WC gives tetragonal CdMgS2 (I-42d, #122) a hole effective mass (harmonic mean over directions) of 0.497 mₑ.
Experiment gives Ba2WO5 (Pnma) a band gap of 3.9 eV (powder, UV-vis diffuse reflectance). hybrid DFT (HSE06) predicts that Ba2WO5 (Pnma) has a calculated lowest direct band-gap energy E_dir of 4.366 eV.
DFT (PBEsol) gives monoclinic Na2VS2F (C2/m, #12) (external pressure of 8 GPa) a density of states within about 0.4 eV of the Fermi energy of 0.344 states/eV per atom and a maximum local spin moment of 0.774 μB.
HLE17 predicts that orthorhombic BNH5I (Cmc21, #36) has a lowest photon energy hν with α ≥ 10 μm⁻¹ of 5.904 eV, a 589 nm reflectivity of 6.617 %, an index of refraction at 589 nm of 1.693, an extinction coefficient at 589 nm of 0.000, an index of refraction at 193 nm of 2.126 and an extinction coefficient at 193 nm of 0.307.
GLLB-SC predicts that delafossite AgGaO2 (R-3m, #166) (+0.75% (0001) biaxial strain) has an effective mass of electrons of 0.35 mₑ.
hybrid DFT (HSE06) gives tetragonal CaAuHg3 (I4mm, #107) a calculated band-gap energy of 0.00 eV.
DFT (PBEsol) gives orthorhombic B3P2As (Pmm2, #25) (external pressure of 16 GPa) a lattice parameter a of 3.165 Å, a lattice parameter b of 9.497 Å, a c-axis length of 4.477 Å, a theoretical density of 4.178 g/cm3, a mean NN distance of 1.919 Å and a shortest B–neighbor distance in the first coordination shell of 1.896 Å.
RPA@r²SCAN predicts that hexagonal AuPt2CoGe2 (P-6m2, #187) (remark: doubtful: it includes the strain energy of another functional's geometry) has a formation energy of 0.08 eV/atom.
PET-OMAD-S (machine-learned potential) predicts that tetragonal Ti6AlInN2 (P4/mmm, #123) has a volume per atom of 13.9 Å³ per atom.
Tersoff (force field) predicts that wurtzite BeO (P63mc) (+3.6% shear strain between [11-20] and [1-100]) has a strain-induced change in total energy of 5.461 meV atom⁻¹ and a tangential stress of 6.543 GPa.
hybrid DFT (HSE06) gives tetragonal CrZrNbN3 (I4mm, #107) a density of states within about 0.2 eV of the Fermi energy of 0.261 states/eV per atom, a spin polarization near the Fermi level of -4.35 % and a maximum local spin moment of 2.852 μB.
LAK predicts that monoclinic Y3Sc3In2N8 (P2/m, #10) has an effective mass of electrons of 0.35 mₑ.